First-principles data

Formula & Space group & Method & Volume per atom [Å3/atom] & experimental value \\
\hline
cesium iodate & R3m & r2SCAN & 20.6 & volume 20.37 Å³/atom (296 K, diffraction) \\
vacancy-ordered double perovskite rubidium hexabromostannate & Fm3̄m & vdW-DF3-opt2 & 33.0 & - \\
alpha-copper(I) thiocyanate & - & revPBE+D3 & 15.6 & volume 16.53 Å³/atom (diffraction) \\
Cr2N & P-31m & r2SCANh & 10.9 & volume 9.97 Å³/atom (diffraction) \\
HoPt₃ & Pm3̄m & PBEsol & 16.6 & volume 16.78 Å³/atom (diffraction) \\
lanthanum copper oxyselenide & P4/nmm & PBE0 & 18.2 & volume 18.19 Å³/atom (diffraction) \\
gallium arsenide & - & r2SCAN & 22.7 & volume 22.59 Å³/atom (diffraction) \\
Ru2MnGe & Fm-3m & vdW-DF3-opt2 & 13.2 & - \\
CeCu₂Si₂ & I4/mmm & PBEsol, at 300 K with vibrations, on the crystal relaxed again in that & 16.0 & volume 16.59 Å³/atom (198 K, diffraction) \\
rock-salt vanadium nitride & Fm3̄m & rev-vdW-DF2 & 8.6 & volume 8.79 Å³/atom (diffraction) \\
rock-salt NbC & Fm-3m & r2SCAN & 11.2 & volume 11.16 Å³/atom (diffraction) \\
gadolinium hexaboride & Pm3̄m & AM05 & 9.8 & volume 9.93 Å³/atom (diffraction) \\
Ba₃Er₂P₄S₁₆ & Pbcn & HSEsol & 24.2 & volume 24.56 Å³/atom (293 K, diffraction) \\
rock-salt LaTe & Fm-3m & optB88-vdW & 34.0 & volume 32.91 Å³/atom (diffraction) \\
K & Im-3m & LDA & 64.1 & volume 71.77 Å³/atom (66 K, diffraction) \\
K2AgVS4 & Fddd & r2SCAN-L & 26.0 & volume 26.18 Å³/atom (diffraction) \\
rock-salt silver bromide & Fm3̄m & revPBE+D3 & 23.3 & volume 24.04 Å³/atom (diffraction) \\
cesium chromate & Pnma & PET-OMATPES (a learned potential that was trained on r2SCAN), at its own relaxed structure and not DFT's & 21.3 & volume 20.71 Å³/atom (diffraction) \\
Li₃NiCoMnO₆ & C2 & PBE+U & 8.7 & - \\
Heusler Pd₂ZrAl & - & BLYP & 17.6 & - \\
TlInP2Se6 & P-1 & rVV10 & 27.4 & volume 26.06 Å³/atom (175 K, diffraction) \\
CeRhIn5 & P4/mmm & BEEF-vdW & 24.7 & - \\
platinum diselenide & P3̄m1 & PBEsol & 19.8 & volume 20.18 Å³/atom (diffraction) \\
chromium(II) chloride & Pnnm & SCAN & 22.9 & volume 22.88 Å³/atom (diffraction) \\